AgIn3As2Se2 (space group P-4m2) by r²SCAN+rVV10 -> mean atomic volume 27.9 Å3/atom
Ti2GeSi (space group P21/m) by r²SCAN -> mean atomic volume 15.3 Å3/atom
TeSeO4 (space group Ima2) by r²SCAN -> mean atomic volume 15.7 Å3/atom [experimental value: TeSeO4 (P1): volume = 15.14 Å³/atom (diffraction)]
CuAlTeSe (space group I212121) by r²SCAN+rVV10 -> mean atomic volume 24.1 Å3/atom
MgAl2GeN4 (space group Pmn21) by HSE -> mean atomic volume 11.0 Å3/atom
Hf-Bi compound Hf2Bi (space group I4/mmm) by r²SCAN+D4 -> mean atomic volume 23.4 Å3/atom
C12TeF10 (space group P21) by r²SCAN+D4 -> mean atomic volume 13.3 Å3/atom
β-Bi2Ti4O11, ISPIN = 1 by r²SCAN+rVV10 -> mean atomic volume 12.1 Å3/atom [experimental value: Bi2Ti4O11 (C2/m): volume = 12.24 Å³/atom (diffraction)]
barium strontium oxide BaSr2O3 (space group P-3m1) by r²SCAN -> mean atomic volume 18.5 Å3/atom
AgCu2F6 (space group C2/m) by r²SCAN+U -> mean atomic volume 12.7 Å3/atom
bismuth selenide Bi3Se4 (space group R-3m) by rev-vdW-DF2 -> mean atomic volume 29.1 Å3/atom [experimental value: volume = 29.67 Å³/atom (diffraction)]
barium cadmium oxide BaCd2O3 (space group Cmcm) by HSE -> mean atomic volume 17.1 Å3/atom
sodium lithium phosphide Na2LiP (space group P63/mmc) by r²SCAN+rVV10 -> mean atomic volume 19.8 Å3/atom
PbB2Se4 (space group P21/c) by HSE06+D3 -> mean atomic volume 20.7 Å3/atom
palmierite-type Pb3V2O8 by r²SCAN+rVV10 -> mean atomic volume 14.3 Å3/atom [experimental value: volume = 16.27 Å³/atom (diffraction)]
Ag3Ni3TeO8 (space group C2/m) by r²SCAN -> mean atomic volume 12.9 Å3/atom
K4Ta3O10 (space group I4/mmm) by r²SCAN -> mean atomic volume 14.0 Å3/atom
cubic Li3Bi by r²SCAN -> mean atomic volume 18.8 Å3/atom
dittmarite-type KMgPO4·H2O by r²SCAN+rVV10 -> mean atomic volume 10.7 Å3/atom [experimental value: volume = 10.95 Å³/atom (224 K, diffraction)]
Li8Sb2Te (space group I4/mmm) by r²SCAN -> mean atomic volume 19.1 Å3/atom
nickel manganese sulfide NiMn2S4 (space group Fd-3m) by r²SCAN -> mean atomic volume 16.9 Å3/atom
copper vanadium oxide CuV3O8 (space group P-1) by r²SCAN+U -> mean atomic volume 12.5 Å3/atom
copper gallium chromium selenide CuGaCr4Se8 (space group F-43m) by r²SCAN -> mean atomic volume 20.6 Å3/atom
Fe-Mn-Al compound Fe2MnAl (space group I4/mmm) by r²SCAN -> mean atomic volume 12.6 Å3/atom
Bi2Ge3Se6 (space group R-3m) by vdW-DF-cx -> mean atomic volume 24.8 Å3/atom
silver beryllium tin selenide Ag2BeSnSe4 (space group I-42m) by r²SCAN+rVV10 -> mean atomic volume 24.1 Å3/atom
ThPt (space group Cmcm) by GGA-PBEsol -> mean atomic volume 23.9 Å3/atom
YV6Sn6 (space group P6/mmm) by GGA-PBEsol -> mean atomic volume 18.0 Å3/atom
Ti4Ge3Si (space group P21/m) by r²SCAN -> mean atomic volume 15.6 Å3/atom
sodium aluminum telluride NaAlTe2 (space group I4/mcm) by r²SCAN+rVV10 -> mean atomic volume 28.7 Å3/atom
lithium cadmium antimonide LiCdSb (space group P63mc) by r²SCAN -> mean atomic volume 24.6 Å3/atom
Cu3BS4 (space group I-42m) by r²SCAN -> mean atomic volume 15.7 Å3/atom